{"formula": "Sn2In7", "sg": "No. 162", "case": "biaxial ε_∥ = +0.8%, (11-20) plane", "xc": "r2SCAN", "strain perpendicular to the (11-20) plane [%]": -0.639}
{"formula": "TaTi3", "sg": "No. 63", "case": "cell parameters taken from Ti3V", "xc": "PBEsol", "N(E) within ~0.2 eV of E_F [states/eV per atom]": 1.248}
{"formula": "ZnCuAg2", "sg": "No. 99", "xc": "PBEsol", "N(E) within ~0.2 eV of E_F [states/eV per atom]": 0.273, "mean Fermi velocity ⟨v_F⟩ [10⁵ m/s]": 11.38, "G_Hill [GPa]": 33.26, "E_VRH [GPa]": 91.73, "second-order elastic constant C11 [GPa]": 159.2, "second-order elastic constant C12 [GPa]": 100.7}
{"formula": "ordered TiSb0.5P0.5", "sg": "No. 194", "xc": "rSCAN", "N(E) within ~0.2 eV of E_F [states/eV per atom]": 0.352}
{"formula": "MoZrSi2", "sg": "No. 11", "xc": "r2SCAN", "⟨d⟩ from the Mo site to its 7 NNs [Å]": 2.617}
{"formula": "Cd2Cu2Ba2S5", "sg": "No. 12", "case": "uniaxial [001] strain of -2%", "xc": "DD-RSH-CAM+SOC", "calculated energy band gap [eV]": 2.69, "measured": "unstrained Cd2Cu2Ba2S5 (C2/m): band gap = 2.21 eV (UV-vis diffuse reflectance)"}
{"formula": "α-TeO2", "sg": "P41212", "case": "-1.2% uniaxial strain along [100]", "xc": "PBEsol", "static dielectric constant ε_0": 26.2, "measured": "unstrained TeO2 (P41212): static permittivity = 23.44 (single crystal)"}
{"formula": "HgZnSi2O6", "sg": "No. 146", "xc": "r2SCAN", "hole effective mass m_h* harmonically averaged over directions [m₀]": 1.677}
{"formula": "As5P3", "sg": "No. 156", "case": "uniaxial [11-20] strain of +2%", "xc": "HSE06+D3(BJ)", "calculated energy band gap [eV]": 0.00}
{"formula": "VNb5", "sg": "No. 65", "xc": "HSE06", "remark": "without LO-TO splitting", "highest-frequency Γ mode without LO–TO splitting [1/cm]": 249}
{"formula": "YScSb", "sg": "P4/nmm", "xc": "MACE-MPA-0 (machine-learned potential)", "lowest optical phonon frequency at Γ (imaginary shown as negative) [1/cm]": 73.90}
{"formula": "Pb3Sr2BaSe4S2", "sg": "No. 5", "xc": "r2SCAN", "ΔE_f [eV/atom]": -1.52}
{"formula": "NbSiC2", "sg": "No. 160", "xc": "PET-MAD-S 1.6 (machine-learned potential)", "incompressibility [GPa]": 198}
{"formula": "AuNa3Se2", "sg": "No. 167", "xc": "PBEsol", "θ_D from the mean sound velocity [K]": 181.7}
{"formula": "MnCa2O3", "sg": "No. 71", "case": "cell parameters taken from Ca2CuO3", "xc": "HSE06", "N(E) within ~0.2 eV of E_F [states/eV per atom]": 0.075, "degree of spin polarisation around E_F [%]": 8.82, "highest spin magnetic moment among all atomic sites [μ_B]": 3.294}
{"formula": "Al2GaScN4", "sg": "No. 6", "case": "under biaxial strain of -1.5% in the (100) plane, other dimensions fixed", "xc": "HSE06", "calculated lowest direct bandgap [eV]": 4.710}